First-principles data

formula, space group, method, result, lab value
TiVSe3, R-3, r2SCAN, bulk over shear modulus 1.56; longitudinal sound speed 5.01 km/s; transverse sound speed 2.94 km/s; mean sound speed 3.26 km/s; Debye temperature 354 K; minimum lattice thermal conductivity 0.81 W/(m K), -
Cs₂KAg₃As₂, "R3̄m, #166", r2SCAN+rVV10, mean Bader charge (Cs) 0.69 e; mean Bader charge (K) 0.82 e; mean Bader charge (Ag) -0.13 e; mean Bader charge (As) -0.90 e, -
SrLaCuTeS₂, "Cmcm, #63", r2SCAN+rVV10, calculated band gap 1.23 eV, -
W₂Fe₃Ir₄, "C2/m, #12", r2SCAN, magnetisation 0.77 T; spin polarisation at Fermi level -28 %, -
Zr₂Co, "I4/mcm, #140", r2SCAN, volume 18.6 Å³ per atom, volume 18.62 Å³/atom (diffraction)
Cu₂MnV₃(PO₄)₆, "P1, #1", r2SCAN+U, "electrons per atom (filled shells, P 3p) 1.0; band centre from the Fermi level (filled shells, P 3p) -7.05 eV; electrons per atom (filled shells, O 2p) 5.0; band centre from the Fermi level (filled shells, O 2p) -4.86 eV", -
Cs₂SrEuBi₂, "P4̄m2, #115", r2SCAN+rVV10 shifted to the HSE06 gap, refractive index at long wavelengths 2.44; electronic permittivity 5.96; refractive index at 589 nm 2.81; birefringence at long wavelengths 0.014; birefringence at 589 nm 0.114; onset of direct absorption at 1 per μm 1.85 eV, -
MnNbS₄, "C2/m, #12", r2SCAN+rVV10, colour CIELAB (L*) 69; colour CIELAB (a*) -1; colour CIELAB (b*) 6; colour CIELAB (C*) 6, -
SrBiO2Cl, Cmcm, r2SCAN, electron density of states mass 1.3 m_e; effective density of conduction states at 300 K 3.8e+19 per cm³; distance to the next conduction band 0.52 eV; hole mass 2.6 m_e; hole density of states mass 6.6 m_e; effective density of valence states at 300 K 4.3e+20 per cm³, -
LiBaScBr₆, "P3̄1c, #163", r2SCAN+rVV10, field gradient's asymmetry (Sc) 0.00; quadrupole coupling size (Sc) 1.12 MHz; highest NQR line (Sc) 0.240 MHz; field gradient Vzz (Br) 11.6 ×10²¹ V/m²; field gradient's asymmetry (Br) 0.52; quadrupole coupling size (Br) 86.3 MHz, -
Rb₂NbSe₃, "P1̄, #2", r2SCAN+rVV10, electron effective mass 2.50 electron masses, -
Au₁₄ZnGa, "Cmmm, #65", r2SCAN, calculated band gap 0.00 eV, -
CdZn4Se4S, Imm2, r2SCAN+SOC, valence split off energy 0.31 eV; valence spin splitting 0.00 meV; valence spin splitting coefficient α 0.07 eV Å; conduction spin splitting 0.00 meV, -
La2SiTe, P63/mmc, r2SCAN+rVV10, calculated band gap with spin-orbit coupling 0.00 eV, -
VMoO₂, "Pc, #7", r2SCAN+U, largest spin moment within a sphere 2.03 μB, -
MgMn₄O₄F₆, "P1, #1", r2SCAN+U, elastic constant (C45) 7.0 GPa; elastic constant (C46) 1.2 GPa; elastic constant (C56) 10.3 GPa, -
Cu2ZnSnSe2S2, Fmm2, r2SCAN, field gradient Vzz (Cu) 2.18 ×10²¹ V/m²; field gradient's asymmetry (Cu) 0.06; quadrupole coupling size (Cu) 11.6 MHz; highest NQR line (Cu) 5.80 MHz; field gradient Vzz (Zn) -0.97 ×10²¹ V/m²; field gradient's asymmetry (Zn) 0.57, -
YIr₃B₂, "P6/mmm, #191", r2SCAN, mean interband ε2 from 800 to 2500 nm 31, -
In₇AlAs₈, "F4̄3m, #216", r2SCAN+rVV10, gap slope with pressure 92.1 meV/GPa; calculated gap slope with log volume -5.72 eV; hydrostatic bulk modulus 62.2 GPa, -
LaSbAs₂, "Cm, #8", HSE06, calculated band gap 0.00 eV, -
CsTl₂NbBr₈, "P2/m, #10", r2SCAN+rVV10, volume 35.2 Å³ per atom, -
Ba₂In₂SnBi₄, "C2/m, #12", r2SCAN+rVV10, "band centre from the Fermi level (filled shells, Bi 6p) -2.50 eV", -
SrPd₇Sn₂P₂, "C2/m, #12", r2SCAN, reflectance (450 nm) 40 %; reflectance (550 nm) 48 %; reflectance (633 nm) 49 %; reflectance (650 nm) 50 %, -
MgSnBi₂, "I4̄2d, #122", r2SCAN+rVV10, mean Bader basin volume (Mg) 9.2 Å³; mean Bader basin volume (Sn) 33.4 Å³; mean Bader basin volume (Bi) 52.9 Å³, -